DFT results

HfTi$_3$O$_8$ (#3) by HSE06 => calculated direct band gap 4.321 eV
TaNbP2 (Imm2) by GGA-PBE (remark: without LO-TO splitting) => top zone-centre optical mode 390 1/cm
In$_3$GaN$_4$ (#186) by LDA => mean atomic volume 14 Å³ per atom
Ba$_3$CoMnO$_6$ (#167) by PBE+U => largest single-site spin moment (m$_{max}$) 4.190 Bohr magnetons
Cu4SnSb10 (R3m) by LDA (remark: without LO-TO splitting) => top zone-centre optical mode 227 1/cm
zinc-blende cadmium selenide (#216), ε$_{biax}$ = +1% in the (001) plane by GGA-PBEsol => hole conductivity effective mass (directional harmonic mean) 0.113 m_0, strain energy 0.702 meV/atom, direction-averaged in-plane stress σ$_{ip}$ (positive for tension) 0.443 GPa [measured: unstrained CdSe (wurtzite, P63mc): hole mass = 0.63 m_e (density-of-states, valence band v1)]
ilmenite-type magnesium metasilicate by PET-OMat-S (machine-learned potential) => mean atomic volume 9 Å³ per atom [measured: volume = 8.75 Å³/atom (diffraction)]
Sc4AlN5 (I4/mmm) by SevenNet-l3i5 (machine-learned potential) => mean atomic volume 11 Å³ per atom
rock-salt hafnium mononitride (#225) by RPBE+SOC => mean atomic volume 12 Å³ per atom [measured: volume = 11.53 Å³/atom (diffraction)]
lithium hexafluorovanadate(III) (#148) by GGA-PBE => magnetization M 0.2 Bohr magnetons per atom
CdHg$_6$Se$_3$Te$_4$ (#160) by LDA => formation energy from the elements -0.2 eV atom⁻¹
alpha-quartz silicon dioxide by PBE+D3(BJ) => total-energy difference E − E_P3121 0.00 meV/atom